Simulation summary

With N12, we obtain for Au_Pt in B20 PtAl (1-in-32 replacement) a density of states within about 0.4 eV of the Fermi level of 0.172 states/eV per atom.
With SG4, we obtain for the (001) surface of Au6Ag5Cu in Immm (12.1 Å film) (remark: doubtful: it includes the strain energy of another functional's geometry) a surface energy of 1.18 J/m².
Calculations on Fe_Co (site 1 of 3) in Ir3Co4Ag in P2/m (1-in-16 replacement) with DFT-PBEsol yield a density of states within about 0.4 eV of the Fermi level of 1.222 states/eV per atom, a spin polarisation near the Fermi level of -29.49 %, a net spin moment of the cell of 31.84 μB and a largest spin moment on one atom of 2.851 μB.
With DFT-PBEsol, we obtain for InGa2As2Sb in I-4m2 an elastic constant C44 of 40.85 GPa, a Poisson's ratio (Hill average) of 0.267, a Vickers hardness (empirical estimate) of 4.792 GPa, a longitudinal speed of sound in a polycrystal of 4.258 km/s, a transverse speed of sound in a polycrystal of 2.400 km/s and an elastic Debye temperature of 266.9 K.
Calculations on a neutral S interstitial in Sn4S5Te3 in P3m1 (36-atom cell, from the pure elements) with r2SCAN+D3(BJ) yield a formation energy of 0.29 eV.
With mTASK, we obtain for Ru2CoAl3 (101) in P4/mmm (5.6 Å thick) (remark: doubtful: the cells may be in different spin or electronic states, so their differences needn't come from the stated change) a work function of 3.59 eV.
With DFT-PBEsol, we obtain for NaAcPb2S4 in I4/mmm a bulk modulus of 54 GPa.
With DFT-PBEsol, we obtain for ordered Ta0.5Nb1.5CN in P-6m2 a volume of 10.7 Å³ per atom.
Calculations on ordered In0.75Ga0.25P0.5Sb0.5 in R3m with DFT-PBEsol (remark: without LO-TO splitting) yield a highest zone-center phonon frequency of 335 cm⁻¹.
With DFT (LDA), we obtain for V_In^{0} (site 1 of 6) in In6NPAs4 in Pm (24-atom host supercell, chemical potentials taken from the elemental phases) (remark: doubtful: it includes the strain energy of another functional's geometry) a formation energy of 3.59 eV.
Calculations on F_O (site 3 of 3) in Rb2LiAsO4 in Cmc21 (1-in-24 replacement) with optB88-vdW (remark: doubtful: it includes the strain energy of another functional's geometry) yield a substitution energy of -0.36 eV.
With vdW-DF3-opt1, we obtain for ordered InP0.5Sb0.5 (010) in Cm (10.9 Å thick) an electron affinity of 4.24 eV.
With DFT-r2SCAN, we obtain for Ga_Mg (site 1 of 2) in ordered Mg0.5Cd0.5Te in R3m (1-in-8 replacement) a substitution energy of 2.24 eV.
With DFT-r2SCAN, we obtain for Sc2TaCo3 in P4/mmm a volume of 15.2 Å³ per atom.
With DFT-PBEsol, we obtain for CaSnN2 in R-3m an elastic Debye temperature of 568.6 K.
Calculations on Nb3IrPt2 (110) in P4/mmm (7.9 Å thick) with r2SCAN+SOC yield a work function of 4.48 eV.
Calculations on LuFe2 in P63/mmc with DFT-HSE06 yield a density of states within about 0.4 eV of the Fermi level of 0.650 states/eV per atom, a spin polarisation near the Fermi level of -62.30 % and a largest spin moment on one atom of 2.689 μB. In experiments on LuFe2 (Fd-3m), the ordered moment is 1.67 μB (for Fe, polarized neutron scattering).
With AM05, we obtain for Cr substituting for Pt in PtCu3 in Pm-3m (1 in 8) a spin polarisation near the Fermi level of 8.35 %, a net spin moment of the cell of 4.379 μB and a largest spin moment on one atom of 3.457 μB.
With r2SCAN+rVV10, we obtain for Pt2Ag5 (100) in C2/m (8.9 Å thick) a work function of 4.99 eV.
Calculations on the (110) surface of NbPd3Zn2 in P4/mmm (4.0 Å film) with r2SCAN+rVV10 yield a surface energy of 2.07 J/m².
Calculations on Ga2Te5 in C2/m with revM06 yield a calculated band gap of 2.12 eV. Experimentally, Ga2Te5 (I4/m) has a smallest direct gap of 1.36 eV (film, optical absorption corrected for scattering).
With DFT-PBEsol, we obtain for Sc2HfB6 in P6/mmm an elastic constant C33 of 427.7 GPa, an elastic constant C44 of 226.2 GPa, a Poisson's ratio (Hill average) of 0.117, a longitudinal speed of sound in a polycrystal of 9.126 km/s, a transverse speed of sound in a polycrystal of 6.012 km/s and an elastic Debye temperature of 916.5 K.
With DFT-PBEsol, we obtain for Ba2Se3 in P-1 a volume of 32.7 Å³ per atom.
With DFT-PBEsol, we obtain for PuSi (001) in Pnma (11.2 Å thick) a surface energy of 1.48 J/m².